## YIn3N4 (space group No. 221), Se replacing N (next to 4 In and 2 Y), 1/16 substitution
GGA-PBE results
remark: doubtful: the average over energy may be far from the value at the Fermi level itself, and can even change the other way
electronic DOS in a window of about ±0.4 eV centered on the Fermi energy: 0.051 states/eV per atom

## GaBAs2 (space group No. 160), Cd replacing Ga, 1/7 substitution
GGA-PBEsol results
remark: doubtful
substitution energy: 1.1 eV

## PtPdSi2(010) surface (space group No. 11), film 3.6 angstroms in thickness
MACE-MPA-0 (machine-learned potential) results
surface energy σ: 1.1 J/m²

## NbMoCN (space group No. 160), O replacing N, 14.3% O-doped
GGA-PBE results
electronic DOS in a window of about ±0.4 eV centered on the Fermi energy: 0.403 states/eV per atom

## DyNiSb (space group F-43m)
GGA-PBEsol results
a-axis length: 6.272 Å
volumetric mass density: 9.234 g/cm3
mean nearest-neighbour (NN) spacing: 2.716 Å
separation of the closest pair of atoms: 2.716 Å
experimental value: a = 6.298 Å (powder)

## t-HfO2(100) surface, film 8.9 angstroms in thickness
GGA-PBEsol results
E_vac − E_VBM: 5.1 eV

## ordered NbW0.5Mo0.5 (space group No. 25), Pb replacing Nb (site 2 of 4), 12.5% Pb-doped
GGA-PBE results
electronic DOS in a window of about ±0.4 eV centered on the Fermi energy: 0.631 states/eV per atom

## Sr2VO4, (001)-oriented slab, film thickness ~13 Å
GGA-PBEsol results
total magnetic moment per atom: 0.1 Bohr magnetons per atom

## rutile VO2(001) surface (space group No. 136), film 4.2 angstroms in thickness
GGA-PBEsol results
surface energy σ: 1.7 J/m²

## In2GaAlO6 (space group P-6m2), Si substituting for In, 1 in 6
MACE-MPA-0 (machine-learned potential) results
substitution energy: -1.5 eV

## W2Si3Ge (space group Amm2), (010) surface, 9.1 Å film
GGA-PBEsol results
remark: doubtful
electronic DOS in a window of about ±0.2 eV centered on the Fermi energy: 0.490 states/eV per atom

## In (space group Fm-3m), neutral O interstitial, 27-atom cell, from the pure elements
GGA-PBE results
defect formation enthalpy ΔHf: -1.8 eV

## ordered Sn0.75Si0.25S2 (space group No. 12)
DFT-LDA results
remark: doubtful: it includes the strain energy of another functional's geometry
E_form: -0.5 eV per atom

## LaYGeI2 (space group No. 160), two-dimensional crystal, 1 layer thick
MACE-MPA-0+D3(BJ) (machine-learned potential) results
energy of cleavage: 0.3 J/m²

## NiGa2S4, In replacing Ga in a sheet, 1/8 substitution
r2SCAN meta-GGA results
remark: not the ground state
EA: 3.9 eV

## Nb2HfO6(001) surface (space group No. 136), film 4.5 angstroms in thickness
GGA-PBEsol results
calculated minimum direct energy gap: 1.777 eV

## wurtzite AlAs(10-10) surface (space group No. 186), film 10.3 angstroms in thickness
HSE06 hybrid DFT results
remark: doubtful: the k-points may have missed a band edge, or a crossing of bands
calculated energy band gap: 2.2 eV
experimental value: bulk AlAs (F-43m): band gap 2.16 eV (298 K)

## ordered Sc0.75Al0.25N (space group No. 139), Sn replacing Sc (site 2 of 2), 1/12 substitution
revTPSS results
remark: doubtful: it includes the strain energy of another functional's geometry
substitution energy: 4.7 eV

## Mg3Zn2O5 (space group C2/m), (100) surface, 17.1 Å film
SevenNet-l3i5 (machine-learned potential) results
surface energy σ: 2.1 J/m²

## defect chalcopyrite ZnAl2Se4
SevenNet-0 (machine-learned potential) results
E_form: -0.9 eV per atom

## Sc2GaAl3N6 (space group C2/m)
GGA-PBEsol results
mean separation ⟨d⟩ between scandium and its 6 closest neighbors: 2.182 Å
mean separation ⟨d⟩ between gallium and its 6 closest neighbors: 2.140 Å

## CdI2-type GeI2, two-dimensional crystal, layer count 4
PBE0@PBE results
calculated minimum direct energy gap: 3.393 eV
experimental value: bulk GeI2 (P-3m1): band gap 2.59 eV (optical measurement)

## AgTaO3 (space group No. 167), neutral H interstitial defect, 30-site supercell, all Δμ = 0 relative to the elemental phases
r2SCAN meta-GGA results
remark: doubtful: it includes the strain energy of another functional's geometry
defect formation enthalpy ΔHf: 1.0 eV

## W3GeSi5 (space group No. 42), vanadium replacing W (next to 1 Ge and 9 Si), 1/9 substitution
r2SCAN meta-GGA results
substitution energy: -0.4 eV

## L12 LuGa3
r2SCAN meta-GGA results
electronic DOS in a window of about ±0.2 eV centered on the Fermi energy: 0.364 states/eV per atom
average vF: 8.305 10⁵ m/s

## LiInAsCl(11-20) surface (space group No. 160), film 6.3 angstroms in thickness
revPBE results
calculated minimum direct energy gap: 0.952 eV

## PtSn4 (space group Ccce)
r2SCAN+rVV10 results
electronic DOS in a window of about ±0.2 eV centered on the Fermi energy: 0.282 states/eV per atom

## In5BN6 (space group No. 8), neutral In self-interstitial, 36-site supercell, all Δμ = 0 relative to the elemental phases
PBE+D3(BJ) results
remark: doubtful: it includes the strain energy of another functional's geometry
defect formation enthalpy ΔHf: 3.2 eV

## BaSrZrGeO6 (space group No. 216), neutral Sr monovacancy, 40 atoms/cell
r2SCAN meta-GGA results
average displacement of first-nearest-neighbor atoms away from the defect site: 0.099 Å
largest displacement of a host atom: 0.101 Å

## ordered Hf0.75Zr0.25C (space group No. 47), vanadium replacing Zr, 1/4 substitution
r2SCAN meta-GGA results
electronic DOS in a window of about ±0.4 eV centered on the Fermi energy: 0.167 states/eV per atom

## ordered Ba0.5Sr0.5CdAs2O7 (space group No. 1)
MACE-MPA-0 (machine-learned potential) results
E_form: -1.8 eV per atom

## Ba2P(10-11) surface (space group No. 166), film 15.6 angstroms in thickness
MS2 results
remark: doubtful: it includes the strain energy of another functional's geometry
surface energy σ: 0.4 J/m²